First-principles data

crystal, space group, case, functional, volume [Å³/atom], experiment
MoPd3, No. 59, -, optPBE-vdW, 15.3, -
AuBiOTe, No. 67, at 3 GPa, PBEsol+D3(BJ), 19.8, -
MgCd3Te4, No. 25, -, PET-OMat-S (machine-learned potential), 35.9, -
Tl2S, No. 164, -, SCAN+rVV10, 30.0, volume 28.71 Å³/atom (diffraction)
Ti2RhPdGa2, No. 187, -, SCAN, 14.5, -
GaAl2BAs4, No. 6, -, optPBE-vdW, 21.2, -
Ta5Fe, No. 123, -2.4% biaxial strain parallel to (100), PBEsol, 16.1, -
Sn2PtS6, P-31m, -, r2SCAN+rVV10, 22.1, -
BaCrNiAs2, I-4m2, -, PBEsol, 19.8, -
Zn2SSe, No. 156, +0.5% biaxial strain parallel to (0001), PBEsol, 20.9, -
ZrHf2S2Se4, No. 164, -, optB88-vdW, 24.7, -
Cu2GaAlSe4, No. 121, -, B1WC, 21.2, -
CaS2, No. 71, -, r2SCAN, 23.5, -
L10 CoPt, P4/mmm, -2% uniaxial strain along [001], TM, 13.0, unstrained CoPt (P4/mmm): volume 13.34 Å³/atom (diffraction)
LiYSe2, No. 123, -, r2SCAN, 23.0, -
HfPtNiZn, No. 44, -, PET-OMat-S (machine-learned potential), 15.4, -